{"formula": "TiS2", "sg": "P-3m1", "case": "+2.4% biaxial strain in the (0001) plane", "xc": "PBE+D3(BJ)", "remark": "without LO-TO splitting", "highest phonon wavenumber at q = 0 (without LO–TO splitting) [cm-1]": 361}
{"formula": "Ni4GeSi", "sg": "P-6m2", "case": "at 2.5 GPa", "xc": "AM05", "average volume per atom [Å³/atom]": 10.9}
{"formula": "Al2O2Se", "sg": "I4/mmm", "xc": "MACE-MPA-0 (machine-learned potential)", "ΔEf [eV/atom]": -1.94}
{"formula": "LiCr2F7", "sg": "C2/c", "xc": "r2SCAN meta-GGA", "largest atomic spin magnetic moment [μ_B]": 2.880}
{"formula": "FeGa2Te4", "sg": "P-42m", "xc": "DFT (PBEsol)", "remark": "not the ground state", "a-axis lattice constant [Å]": 5.851, "c-axis length [Å]": 5.954, "ρ [g/cm³]": 5.749, "mean nearest-neighbor separation [Å]": 2.581, "minimum first-shell coordination distance d_min of Fe [Å]": 2.556, "maximum first-shell Fe–neighbour separation r_max [Å]": 2.556}
{"formula": "ZnAuAlO4", "sg": "R3m", "xc": "DFT (PBE)", "remark": "doubtful: it includes the strain energy of another functional's geometry", "ΔEf [eV/atom]": -1.29}
{"formula": "wurtzite LiCl", "case": "uniaxial strain ∥ [0001]: +0.8%", "xc": "r2SCAN meta-GGA", "calculated bandgap energy [eV]": 6.55, "experimental value": "unstrained LiCl (Fm-3m): band gap 9.4 eV"}
{"formula": "monoclinic Cd3TeO6", "case": "+3% (010) biaxial strain", "xc": "DFT (PBEsol)", "remark": "doubtful", "strain-induced change in total energy [meV per atom]": 11.85}
{"formula": "MnFePd3Ni3", "sg": "P-4m2", "case": "-0.5% (001) biaxial strain", "xc": "DFT (PBEsol)", "calculated bandgap energy [eV]": 0.00}
{"formula": "HfPt6Si6", "sg": "P6/mmm", "xc": "PET-OMat-S (machine-learned potential)", "remark": "without LO-TO splitting", "highest phonon wavenumber at q = 0 (without LO–TO splitting) [cm-1]": 458}
{"formula": "alpha-BaSnP2O8", "case": "uniaxial strain ∥ [001]: +1.6%", "xc": "r2SCAN+D3(BJ)-ATM", "remark": "doubtful", "hole conductivity effective mass (directional harmonic mean) [mₑ]": 2.310}
{"formula": "KO3Cl", "sg": "Pnma", "xc": "DFT (PBEsol)", "remark": "without LO-TO splitting", "highest phonon wavenumber at q = 0 (without LO–TO splitting) [cm-1]": 959, "experimental value": "KO3Cl (P21/m): highest zone-centre phonon 982 cm⁻¹ (Raman)"}
{"formula": "Hf2ZrNbN4", "sg": "Cmmm", "case": "uniaxial strain ∥ [001]: -1.5%", "xc": "DFT (PBE)", "DOS near EF (about ±0.2 eV) [states/eV per atom]": 0.362}
{"formula": "WZ AlAs", "xc": "GFN1-xTB (tight binding)", "average volume per atom [Å³/atom]": 21.7, "experimental value": "AlAs (F-43m): volume 22.67 Å³/atom (diffraction)"}
{"formula": "CdZnGe2O6", "sg": "R3", "case": "fixed CdZnSn2O6 cell", "xc": "DFT (PBEsol)", "mean nearest-neighbor separation [Å]": 1.985, "average nearest-neighbor distance at the 6-coordinate Ge site [Å]": 1.995}
{"formula": "In2PI", "sg": "P-6m2", "case": "pressure: 2 GPa", "xc": "rev-vdW-DF2", "a-axis lattice constant [Å]": 4.124, "c-axis length [Å]": 18.39, "ρ [g/cm³]": 4.751, "mean nearest-neighbor separation [Å]": 2.788, "minimum first-shell coordination distance d_min of I [Å]": 3.102, "maximum first-shell I–neighbour separation r_max [Å]": 3.102}